According to r2SCAN+D3(BJ), Cs$_2$PbSnCl$_6$ [P4/mmm] ([110]–[001] shear strain: +2.25%) has a calculated band gap of 1.64 eV.
According to DFT-PBE, BaPSe$_3$ [P2$_1$/c] (uniaxial strain ε = +1.6% along [001]) (remark: doubtful) has an electron effective mass of 1.10 m_e.
At the optB88-vdW level, Cu$_6$AlPb [Pmm2] shows a volume of 14.2 Å³/atom.
According to HSE06@PBE, zinc tin nitride [R$\bar{3}$m] has a calculated band gap of 1.87 eV.
At the DFT-PBE level, Mo$_6$CoIr [Pm$\bar{3}$] (under biaxial strain of +1.5% in the (111) plane, other dimensions fixed) shows a mean distance to the nearest neighbour of 2.539 Å, a shortest distance from Ir to its first shell of neighbours of 2.792 Å and a longest distance from Ir to its first shell of neighbours of 2.808 Å.
At the rev-vdW-DF2 level, VSn$_2$S$_5$Se [P3m1] (uniaxial strain ε = -1.6% along [1$\bar{1}$00]) shows a calculated band gap of 0.00 eV.
According to DFT-PBE, Au$_2$NaClBr$_2$ [P3m1] (at p = 1 GPa) has a lattice constant a of 4.180 Å, a lattice constant c of 9.416 Å, a density of 7.134 g/cm³, a mean distance to the nearest neighbour of 2.810 Å, a shortest distance from Au to its first shell of neighbours of 2.807 Å and a longest distance from Au to its first shell of neighbours of 2.922 Å.
At the PET-OMat-S (machine-learned potential) level, Cd3SeTe2 [P-6m2] shows a volume of 27.4 Å³/atom.
At the HSE06@PBE level, a nanosheet of Pb$_2$SSe (biaxial strain ε$_∥$ = +2%) shows a calculated smallest direct gap of 1.862 eV.
At the DFT (LDA) level, In$_3$AlAs$_4$ [Pmmm] (at the lattice parameters of In$_3$AlSb$_4$) shows a density of states within about 0.2 eV of the Fermi level of 0.413 states/eV per atom.
At the DFT-r2SCAN level, Cd$_8$S$_7$Se [P2/m] shows a mean distance from the Cd site to its 6 nearest neighbours of 2.745 Å.
According to DFT-PBEsol, Ti$_2$RuAlO$_6$ [C2/m] (at p = 12 GPa) has a density of states within about 0.2 eV of the Fermi level of 0.694 states/eV per atom and a spin polarisation near the Fermi level of 64.30 %.
According to DFT-PBEsol, BST50 [P4/mmm] has a volume of 12.2 Å³/atom.
Experiment gives BaTiO3 (R3m) a = 5.654, c = 6.954 Å (diffraction). Experiment gives BaTiO3 (P4mm) a density of 6 g/cm³ (300 K). At the DFT-PBEsol level, rhombohedral barium titanate shows a density of 6.024 g/cm³, a mean distance to the nearest neighbour of 2.061 Å, a lattice constant a of 5.658 Å, a lattice constant c of 6.956 Å and a shortest distance from Ti to another atom of 1.883 Å.
In experiments on unstrained InAs (zinc blende, F-43m), the highest zone-centre phonon is 217.3 cm⁻¹ (300 K, Raman). At the PBE+D3 level, zinc-blende indium arsenide (under biaxial strain of +2% in the (001) plane, other dimensions fixed) (remark: without LO-TO splitting) shows a highest zone-center phonon of 195 cm-1.
According to PW91, AgHgAsS$_3$ [Cc] (remark: doubtful: it includes the strain energy of another functional's geometry) has a formation energy of -0.15 eV/atom.
According to WC, HfTiCr$_2$N$_4$ [P2/m] has a density of states within about 0.2 eV of the Fermi level of 0.241 states/eV per atom, a spin polarisation near the Fermi level of -69.81 % and a largest spin moment on one atom of 2.310 μB.
According to MACE-MPA-0+D3(BJ) (machine-learned potential), MgHg$_2$PbS$_4$ [P3m1] has a formation energy of -0.55 eV/atom.
According to DFT-PBEsol, α-gallium nitride (uniaxial strain ε = -1.5% along [0001]) has an energy relative to the unstrained cell of 3.151 meV/atom.
According to HSE06@PBE, InGaAl2Se6 [No. 8] (+2.4% biaxial strain in the (001) plane) has a calculated band gap of 2.01 eV.
Experiment gives unstrained AlP (F-43m) a band gap of 2.43 eV. According to GW (G₀W₀@LDA), wurtzite AlP [P63mc] (-1.2% biaxial strain in the (11-20) plane) has a calculated band gap of 2.52 eV.
According to DFT-PBE, InSc2AlO6 [R3] (+1.5% biaxial strain in the (0001) plane) has a hole mass (harmonic mean over directions) of 1.281 m_e.
According to DFT-PBEsol, NiAs-type nickel bismuthide (uniaxial strain ε = +1% along [0001]) has a lowest optical phonon at the zone centre (negative if imaginary) of 96.62 cm⁻¹.
At the vdW-DF-cx level, HPTe$_3$ [R$\bar{3}$] shows a calculated band gap of 0.00 eV.